Simulation summary

Formula  Symmetry  Case  Functional  Remark  Cell volume per atom [Å³ per atom]  expt.
orthorhombic Ta2HgO6  Imm2  -  DFT-LDA  -  13  -
tetragonal Zn2AuMgSe4  I-42m  -  HSE06 hybrid DFT  -  24  -
half-Heusler IrHfSb  -  -  DFT-LDA  -  20  -
orthorhombic HgAuCsTe2  Cmme  -  HSE06 hybrid DFT  -  39  -
SrAuZn3  I4mm  -  HSE06 hybrid DFT  -  21  -
monoclinic CrVNb4C2N4  Cm  -3% (100) biaxial strain  r2SCAN meta-GGA  -  10  -
orthorhombic ordered W0.25Mo0.75N  Cmm2  -  PET-OMat-S (machine-learned potential)  -  10  -
tetragonal ordered Ag2Te0.5Se2.5  I4/m  -  SevenNet-l3i5 (machine-learned potential)  -  23  -
hexagonal AlMo  P63/mmc  -  PET-OMAD-S (machine-learned potential)  -  15  -
orthorhombic SnVTa  Imma  -  MACE-MPA-0 (machine-learned potential)  -  18  -
hexagonal Zr2Se  P63/mmc  +1.5% (11-20) biaxial strain  HSE06 hybrid DFT  -  22  unstrained Zr2Se (Pnnm): volume 19.91 Å³/atom (diffraction)
trigonal MoTiSi2C4  P3m1  at 4 GPa  vdW-DF2  -  12  -
trigonal ordered GaTe0.25S0.75  P3m1  -  PBEsol+D3(BJ)  -  22  -
orthorhombic Cu2SiS2Te  Imm2  at 8 GPa  DFT (PBEsol)  -  18  -
GeSb2Te4  R3m  -  DFT-LDA  -  30  -
cubic Cr7Ge  Pm-3  +1% (001) biaxial strain  PET-OMat-S (machine-learned potential)  -  12  -
SrS  P63/mmc  -  r2SCAN meta-GGA  -  28  SrS (Fm-3m): volume 27.26 Å³/atom (diffraction)
monoclinic Nb2LuLaO8  Cm  -2% (001) biaxial strain  r²SCAN+rVV10  -  13  -
monoclinic HfPb2GeN4  Cm  -  OFR2  -  16  -
orthorhombic RhV  Cmmm  +3% (100) biaxial strain  HSE06 hybrid DFT  -  14  unstrained RhV (P4/mmm): volume 13.58 Å³/atom (diffraction)
trigonal PtKRbC2  P3m1  -  AM05  -  25  -
Ti3C2P  P63/mmc  -  DFT-LDA  -  11  -
tetragonal CoTiSi  P4/nmm  at 5 GPa  DFT (PBEsol)  -  13  -
Pt2Mo-type Ni2V  -  +2% uniaxial deformation along [001]  MEAM (force field)  doubtful: it relaxed to a cell whose proportions differ from the given one's by over 8%  12  unstrained Ni2V (Immm): volume 11.57 Å³/atom (diffraction)
monoclinic Zn2SnTl2Te4  C2/m  -  HSE06 hybrid DFT  -  32  -
monoclinic Sr2Sb2O2S3  C2/m  -  r2SCAN meta-GGA  -  22  -
hexagonal ZrSiC2  P63mc  -2.25% (0001) biaxial strain  DFT (PBEsol)  -  13  -
orthorhombic CdCa3O4  Pmmm  -1% (001) biaxial strain  r²SCAN+D3(BJ)-ATM  -  13  -
orthorhombic AgPtCa6  Amm2  +2.25% uniaxial deformation along [010]  DFT (PBEsol)  -  31  -
purple plague (Al2Au)  Fm-3m  -1.2% (001) biaxial strain  SevenNet-l3i5 (machine-learned potential)  -  18  unstrained Al2Au (Fm-3m): volume 18.00 Å³/atom (diffraction)
monoclinic N2S3O2  C2/c  -  r²SCAN+D3(BJ)  -  17  -
rhombohedral AuBa2Sb  R-3m  -  DFT (PBEsol)  -  33  -